Simulation summary

r²SCAN predicts that the (101) face of AlMgLa in Imma has a surface energy per unit area of 1.04 J m-2.
HSE06 gives CrSBr in F$\bar{4}$3m a computed energy gap of 2.31 eV. In the lab, CrSBr (FeOCl type, Pmmn) shows a band gap of 1.5 eV (electronic gap, approximate).
r2SCAN+rVV10 gives Pb$_{15}$Ta$_2$S$_3$ in P$\bar{6}$m2 a net spin moment of 0.00 Bohr magnetons per atom.
r2SCAN+U+rVV10 gives Ni$_2$Ag$_3$Cl$_{10}$ in C2/m a net spin moment of 0.00 Bohr magnetons per atom.
r2SCAN+rVV10 gives Hg$_4$AgO$_4$F in P$\bar{1}$ an E$_{form}$ of -0.59 eV/atom.
r2SCAN+U gives V$_2$O$_5$ in C2/m an atomic volume of 13.1 Å3/atom. Experimentally, V2O5 (Pmmn) has a volume of 12.80 Å³/atom (292 K, diffraction).
PBEsol predicts that orthorhombic CuGeO$_3$ in Pmma has a bandwidth of the frontier d states of 1.15 eV, a t$_{max}$ (frontier d bands) of 0.189 eV, an effective lattice dimensionality set by the strong intersite hopping amplitudes of 1 and a variation in orbital energy among the frontier d orbitals of 0.00 eV.
r2SCAN+rVV10 gives Hf2(CN2)N2 in P-3m1 a K$_0$ of 183 GPa.
PBE gives Cr2SiO4 in Fddd an atomic volume of 11.3 Å3/atom. When Cr2SiO4 (Fddd) is measured, the volume is 10.89 Å³/atom (diffraction).
r2SCAN+rVV10 predicts that PdAgLiI$_6$ in P312 has an E$_{form}$ of -0.43 eV/atom.
r²SCAN gives ZnAu$_2$La$_2$Ge in Pmmn (treated as non-magnetic) a mass density of 9.39 g cm⁻³, an E$_{coh}$ per atom of 4.19 eV/atom and a DOS(E$_F$) of 0.373 per eV per atom.
a study of an altermagnet's splitting in HSE06 (with r2SCAN+U's k-mesh correction) predicts that Li2FeO3 in Cmc21 (remark: from a coarse k-mesh) has a mean altermagnetic spin-splitting energy calculated with the HSE06 hybrid functional of 0.035 eV.
r²SCAN gives CdCu$_6$O$_8$ in Fm$\bar{3}$m an atomic volume of 12.7 Å3/atom.
G0W0 with the Wannier-Mott model (from r2SCAN) predicts that AlGaCs$_2$H$_4$ in Pmma (remark: with the binding by the Wannier-Mott model) has a computed optical bandgap at the G0W0/BSE level of 1.71 eV.
r2SCAN+rVV10 predicts that CdV2O5 in Pmmn has an atomic volume of 12.1 Å3/atom.
r2SCAN+U predicts that CoNiAc$_2$O$_6$ in Fm$\bar{3}$m has a maximum local magnetic moment of 1.54 μ_B, a magnetic polarization J of 0.29 T, a magnitude of the spin polarisation P at the Fermi energy of 100 % and an energy change from FM to the most stable non-FM ordering of 15 meV per magnetic atom.
optB86b-vdW gives ErCl$_3$ in C2/m (remark: 4f moments left out) a net spin moment of 0.00 Bohr magnetons per atom.
PBE predicts that ZnIr$_5$Re$_4$ in P$\bar{6}$m2 has a shear elastic modulus of 166 GPa and a Young's modulus of 424 GPa.
r²SCAN predicts that BeCoFe$_2$Si$_2$ in I4/mmm has a shear elastic modulus of 165 GPa and a Young's modulus of 408 GPa.
r2SCAN+U predicts that cotunnite-type TiO$_2$ in Pnma (treated as non-magnetic) has an atomic volume of 8.8 Å3/atom. As measured, TiO2 (P42/mnm) has a volume of 10.38 Å³/atom (diffraction).
the learned potential PET-OMATPES, at its own relaxed structure and not DFT's gives FeHfAs in P$\bar{6}$2m an equilibrium volume predicted by a machine-learned interatomic potential of 15.36 Å3/atom, a MLIP formation energy (MLIP-relaxed structures) of -0.656 eV/atom and a formation energy with respect to competing phases, with relaxations and energies from the same ML interatomic potential of 112 meV per atom.
r2SCAN+rVV10 predicts that Rb2HfF6 in P-3m1 has a mass density of 5.17 g cm⁻³, an energy relative to competing phases of 6 meV per atom and an E$_{coh}$ per atom of 5.26 eV/atom.
r2SCAN+rVV10 gives MgSiTe3 in Pcca a net spin moment of 0.00 Bohr magnetons per atom.
r²SCAN predicts that LuCsSe$_2$ in P6$_3$/mmc has an E$_{form}$ of -1.95 eV/atom.
r2SCAN+rVV10 gives GaNaCs$_2$I$_6$ in Fm$\bar{3}$m a net spin moment of 0.00 Bohr magnetons per atom.
r²SCAN gives AlLaSrO$_4$ in Cmcm a net spin moment of 0.00 Bohr magnetons per atom.
r²SCAN predicts that I-Cu2WS4 in I-42m has an atomic volume of 22.3 Å3/atom.
r²SCAN predicts that CrNaF$_6$ in R$\bar{3}$ (remark: the magnetic order is undecided) has a maximum local magnetic moment of 0.84 μ_B, a magnetic polarization J of 0.11 T and an energy change from FM to the most stable non-FM ordering of 0.0 meV per magnetic atom.
the free ion's multiplets gives BiLu$_2$Sm$_2$Sb in I4mm a theoretical free-ion effective moment per f ion at 300 K of 1.6 μ_B.
r²SCAN gives CrSeO4 in Pm an atomic volume of 12.3 Å3/atom.
HSE06 gives alpha-Cs$_3$Sb$_2$Cl$_9$ in P$\bar{3}$m1 a computed energy gap of 2.89 eV. When it is measured, the optical gap is 2.86 eV (295 K, UV-vis absorption).
HSE06 gives K4HfSe4 in I-42m a net spin moment of 0.00 Bohr magnetons per atom.